First-principles data

Q: What does DFT-LDA give for SiIn (I4̄m2)?
A: The calculated band gap is 0.00 eV.

Task: estimate the DFT (PBE) result for Pb₂SeTe (Pm) (-3% isotropic strain within the (010) plane).
Answer: calculated band gap 0.25 eV
In experiments on unstrained PbSe0.5Te0.5 (alloy, Fm-3m), the band gap is 0.3 eV (300 K, optical gap).

Task: estimate the DFT (PBE) result for Ag₅AsBr₂ (R3̄m).
Answer: calculated band gap 0.00 eV

Task: estimate the DFT-LDA result for a sheet of TaZrTiS6.
Answer: calculated band gap 0.00 eV

Task: estimate the HSE06@PBE result for PtPdF₈ (C2) (uniaxial strain ∥ [100]: -0.5%) (remark: doubtful: the step to a band edge, which was taken from another method's bands, may not hold here).
Answer: calculated band gap 2.27 eV

Task: estimate the r2SCAN+rVV10 result for AuAg₉In₂ (Cmmm) (uniaxial strain ∥ [100]: -0.8%).
Answer: calculated band gap 0.00 eV

Q: What does DFT (PBEsol) give for Cd₄SSe₂Te (Pm) (+1.5% isotropic strain within the (010) plane)?
A: The calculated band gap is 0.20 eV.

Task: estimate the DFT (PBEsol) result for Sr₃Ir₂O₇ (I4/mmm).
Answer: calculated band gap 0.00 eV
Experimentally, it has a band gap of 0.13 eV (single crystal, scanning tunnelling spectroscopy).

Task: estimate the DFT (PBEsol) result for MnZnTe₂ (R3̄m).
Answer: calculated band gap 0.00 eV
As measured, MnZnTe2 (alloy, F-43m) has an optical gap of 2.0 eV (UV-vis-NIR absorption edge).

Q: What does HSE06@PBE give for GaAlN₂ (Pmn2₁) (uniaxial strain ∥ [100]: +2.4%)?
A: The calculated band gap is 3.99 eV.

Q: What does DFT (PBEsol) give for HfSe₂ (hafnium diselenide) (P2₁/c) ((100) plane strained biaxially by +2%, remaining dimensions unchanged)?
A: The calculated band gap is 0.49 eV.
When unstrained HfSe2 (phase not stated) is measured, the band gap is 1.13 eV (indirect, bulk).

Q: What does DFT (PBE) give for La₃Ag₃Si₂Ge (P6̄) ((0001) plane strained biaxially by +1%, remaining dimensions unchanged)?
A: The calculated band gap is 0.00 eV.

Q: What does GLLB-SC give for MgB₂ZrO₆ (R3̄)?
A: The calculated band gap is 7.67 eV.

Task: estimate the r2SCAN meta-GGA result for Mg₃ZnSi₂O₈ (R3̄m) (+2.4% isotropic strain within the (0001) plane).
Answer: calculated band gap 3.77 eV

Q: What does DFT (PBE) give for NbAlN2 (P3m1) (on the lattice of NbVN2)?
A: The calculated band gap is 0.00 eV.

Task: estimate the GW (G0W0@PBE) result for wurtzite magnesium oxide (P6₃mc) (uniaxial strain ∥ [112̄0]: -0.8%).
Answer: calculated band gap 5.68 eV
As measured, unstrained MgO (rock-salt, Fm-3m) has a band gap of 7.8 eV (approximate).